2H-AgNiO2 (P63/mmc): calculated and measured properties

Lattice constant c: experiment: 12.25 Å (300 K, neutron powder diffraction); 12.237 Å (powder) | calculated: DFT (PBE) 12.32 Å; r2SCAN meta-GGA 12.22 Å; DFT (PBEsol) 12.16 Å
Lattice constant a: experiment: 2.937 Å (powder) | calculated: DFT (PBE) 2.962 Å; r2SCAN meta-GGA 2.924 Å; DFT (PBEsol) 2.899 Å